1. fergusonite LuNbO4 [C2/c], Mn substituting for Nb, 25% Mn: DFT-HSE06 computed largest gap near E_F 3.378 eV, computed E_LUMO − E_HOMO 3.378 eV, total spin magnetic moment of the cell 2 μB, maximum site-projected spin moment 1.717 μB
2. CeNaCs2Cl6 [Fm-3m], Cs-site Ba, 1/8 substitution: DFT-PBEsol computed largest gap near E_F 4.343 eV, computed E_LUMO − E_HOMO 0.021 eV [experiment: CeNaCs2Cl6 (Fm-3m): optical gap 3.52 eV (nanostructure, UV-vis absorption)]
3. ordered CdS0.25Te0.75 [R3m], neutral Te-site vacancy (site 1 of 3), 32-atom supercell: DFT-HSE06 computed largest gap near E_F 1.092 eV, computed E_LUMO − E_HOMO 1.092 eV
4. SrAsH [P21/m], As-site Se, 1/16 substitution: DFT-r2SCAN computed largest gap near E_F 0.890 eV, computed E_LUMO − E_HOMO 0.000 eV
5. Cu2CdSiS4 [Pmn21], Te substituting for S (site 2 of 3), 1 in 16: DFT-PBEsol computed largest gap near E_F 0.865 eV, computed E_LUMO − E_HOMO 0.865 eV [experiment: undoped Cu2CdSiS4 (orthorhombic, Pmn21): band gap 2.45 eV]
6. MgZn2O3 [Amm2], Fe substituting for Zn (site 3 of 4), 1 in 8: DFT-r2SCAN computed largest gap near E_F 0.792 eV, computed E_LUMO − E_HOMO 0.000 eV [experiment: MgZn2O3 (alloy, P63mc): band gap 3.99 eV (film, optical transmission)]
7. Au2KPSe4 [I222], neutral Au-site vacancy, 32-atom supercell: DFT-HSE06 computed largest gap near E_F 1.725 eV, computed E_LUMO − E_HOMO 0.000 eV
8. Ga2InAs3 [Pmm2], neutral Ga on the In site, 24-atom supercell: DFT-HSE06 computed largest gap near E_F 0.834 eV, computed E_LUMO − E_HOMO 0.834 eV
9. PdNaO6I [P312], O-site S, x_S = 16.7%: TPSS computed largest gap near E_F 1.470 eV, computed E_LUMO − E_HOMO 1.470 eV
10. wurtzite-stannite Cu2ZnGeS4 [Pmn21], C substituting for Ge, 1 in 4: GW (G₀W₀@HSE06) computed largest gap near E_F 1.929 eV, computed E_LUMO − E_HOMO 1.929 eV [experiment: undoped Cu2ZnGeS4 (orthorhombic, Pmn21): band gap 2.2 eV]
11. Cu3P2O8 [R3], P-site As (site 1 of 2), 1/4 substitution: r²SCAN+D3(BJ) (remark: not the ground state) computed largest gap near E_F 1.984 eV, computed E_LUMO − E_HOMO 1.204 eV
12. two-layer pseudowollastonite (CaSiO3) [C2/c], Ba substituting for Ca (site 2 of 2), 1 in 6: DFT-HSE06 computed largest gap near E_F 6.449 eV, computed E_LUMO − E_HOMO 6.449 eV